SrPb2F6 (space group Immm), (001) surface, 18.6 Å film
functional: sX-LDA
computed smallest valence-to-conduction band gap at the same k-point: 5.843 eV

Cu2HgGeS2Se2 (space group Fmm2)
functional: HSE12
computed smallest valence-to-conduction band gap at the same k-point: 1.178 eV

BSe (space group Fmm2), atomically thin sheet, 1L nanosheet
functional: evGW0@r2SCAN
computed smallest valence-to-conduction band gap at the same k-point: 5.451 eV

ScInGa2N4 (space group C2/m), (010) surface, 6.3 Å film
functional: HSE03
computed smallest valence-to-conduction band gap at the same k-point: 0.943 eV

rubidium nickel arsenide (Rb$_2$NiAs$_2$) (space group Cmcm)
functional: HSE06
computed smallest valence-to-conduction band gap at the same k-point: 1.572 eV

francium lithium mercury selenide (FrLiHgSe$_2$) (space group I-4m2), (100) surface plane, thickness t = 4.4 Å
functional: HSE03
computed smallest valence-to-conduction band gap at the same k-point: 2.319 eV

Mg$_2$CdS$_2$Se (space group Cmc2$_1$), (100) surface plane, thickness t = 6.2 Å
functional: HSE06
computed smallest valence-to-conduction band gap at the same k-point: 3.658 eV

hafnium tin platinum selenide (HfSnPtSe$_6$) (space group R3), atomically thin sheet, thickness of 3 layers
functional: r2SCAN+D3(BJ)
computed smallest valence-to-conduction band gap at the same k-point: 1.359 eV

magnesium zinc oxide (MgZnO$_2$) (space group Pna2$_1$)
functional: HSE06
computed smallest valence-to-conduction band gap at the same k-point: 3.878 eV
lab value: MgZnO2 (alloy, P63mc): band gap = 4.5 eV (film)

cadmium mercury zinc selenide (CdHg$_2$Zn$_2$Se$_5$) (space group I-4m2), (100) surface plane, thickness t = 4.2 Å
functional: r2SCAN+D4
computed smallest valence-to-conduction band gap at the same k-point: 1.765 eV

Ga$_2$AlNAs$_2$ (space group Cm), (010) surface plane, thickness t = 7.5 Å
functional: HISS
computed smallest valence-to-conduction band gap at the same k-point: 2.447 eV

cesium gold fluoride (CsAuF$_6$) (space group R-3m), (11-20) surface plane, thickness t = 12.1 Å
functional: HSE06
computed smallest valence-to-conduction band gap at the same k-point: 4.588 eV